DFT results

| Crystal | Space group | Case | Theory | Remark | Result | expt. |
|---|---|---|---|---|---|---|
| InGaAlP3 | P3m1 | +3.6% shear strain between [1-100] and [0001] | PW91 | - | harmonic average of the effective mass of holes over crystal directions 0.251 mₑ | - |
| BaCaCr2O6 | P4/mmm | -2% biaxial strain in the (001) plane | PBEsol | not the ground state | lattice strain perpendicular to the (001) planes 2.670 % | - |
| CdCoS2 | R3m | - | optB88-vdW | - | cell volume per atom 20.9 Å³ per atom | - |
| Zn4Se3Te | P3m1 | - | SevenNet-0+D3(BJ) (machine-learned potential) | - | cell volume per atom 24.1 Å³ per atom | - |
| CaMg2PBi | P3m1, no. 156 | - | LDA | doubtful | CBM effective mass 0.34 mₑ | - |
| Fe2V2O7 | Fdd2, no. 43 | - | r2SCAN | - | max. atomic spin moment ms 3.670 Bohr magnetons | - |
| GaAlO3 | R3m, no. 160 | - | PBEsol | - | formation energy from the elements -2.51 eV per atom | - |
| ordered In0.5Al0.5Sb | Cm, no. 8 | -0.75% biaxial strain in the (010) plane | optB88-vdW | - | CBM effective mass 0.05 mₑ | - |
| LaTaO4 | C2/c, no. 15 | - | PET-OMAD-S (machine-learned potential) | - | B0 129 GPa | - |
| Ba4GeSeTe4 | R3m | - | MACE-MPA-0 (machine-learned potential) | - | formation energy from the elements -1.43 eV per atom | - |
| TaSiC2 | Pmm2, no. 25 | - | rev-vdW-DF2 | - | calculated electronic band gap 0.00 eV | - |
| InGa2Al3P6 | Pm | +1% biaxial strain in the (010) plane | PBEsol | - | longest Ga–neighbour distance in the first coordination sphere 2.393 Å; lattice strain perpendicular to the (010) planes -0.597 % | - |
| WTaTe4 | - | two-dimensional crystal, +0.75% biaxial strain in its plane | RPBE | - | workfunction 4.75 eV | - |
| ordered Si1.5Ge0.5C | P3m1, no. 156 | at 2 GPa | MS2 | doubtful: the average over energy may be far from the value at the Fermi level itself, and can even change the other way | electronic density of states near the Fermi level (within about 0.4 eV) 0.201 states/eV per atom | - |
| CdMgSTe | R3m | - | PET-MAD-S 1.6 (machine-learned potential) | - | cell volume per atom 28.7 Å³ per atom | - |
| Zn4CdS5 | I-4m2 | - | SevenNet-0 (machine-learned potential) | - | minimum optical phonon frequency ω_min at the Γ point (imaginary modes negative) 53.88 cm-1 | - |
| hexagonal WSi2 | - | - | r2SCAN | - | cell volume per atom 13.4 Å³ per atom | WSi2 (I4/mmm): volume = 13.48 Å³/atom (diffraction) |
| TiSiO4 | P2 | - | SevenNet-0+D3(BJ) (machine-learned potential) | without LO-TO splitting | highest-frequency Γ mode without LO–TO splitting 1099 cm-1 | - |
| ordered Ge0.25Si0.75 | P3m1, no. 156 | - | PET-OMat-S (machine-learned potential) | - | B0 77 GPa | - |
| 18R-ZnS | - | +1% uniaxial strain along [0001], other dimensions held | WC | - | harmonic average of the effective mass of holes over crystal directions 0.430 mₑ | unstrained ZnS (phase not stated): hole mass = 0.58 m_e |
| Ga4NPAs2 | I-4, no. 82 | +2% biaxial strain in the (001) plane | PET-OMAD-S (machine-learned potential) | - | cell volume per atom 18.9 Å³ per atom | - |
| HfSSe | P3m1 | -1.2% biaxial strain in the (0001) plane | optB88-vdW | - | cell volume per atom 23.5 Å³ per atom | - |
| MnFe2Ni3 | P4/mmm, no. 123 | +0.8% biaxial strain in the (001) plane | r2SCAN+rVV10 | - | calculated electronic band gap 0.00 eV | - |
| SrAuAs | P63/mmc | +1.5% biaxial strain in the (10-10) plane | PBE | without LO-TO splitting | highest-frequency Γ mode without LO–TO splitting 148 cm-1 | - |
| Pb2CGe | R3m, no. 160 | on the lattice of Sn2CGe | PBEsol | - | average distance from each atom to its closest neighbor 2.329 Å; d_avg (Pb site to first-shell neighbours) 2.298 Å | - |
| ordered InGa0.5Al0.5S3 | P-6m2, no. 187 | at 1 GPa | HSE06@PBE | - | calculated Eg (direct) 1.288 eV | - |
| Ga2AlNAs2 | I-4m2 | - | LDA | - | formation energy from the elements -0.32 eV per atom | - |
| Pt2OTe | - | two-dimensional crystal | r2SCAN | - | calculated electronic band gap 0.00 eV | - |
| SrHfC4 | C2/m | - | r2SCAN | - | total density of states (TDOS) at EF 0.223 states/eV per atom | - |
| Al3As2Sb | Imm2, no. 44 | +2% biaxial strain in the (001) plane, other dimensions held | PBEsol | doubtful | average electronic part of the relative permittivity 10.96 | - |
| Ba3Ti2PbO9 | Amm2, no. 38 | - | PBE | - | cell volume per atom 14.1 Å³ per atom | - |
| Sn4Ge4SeTe7 | Cm | -0.75% biaxial strain in the (100) plane | PBEsol | - | cell volume per atom 28.2 Å³ per atom | - |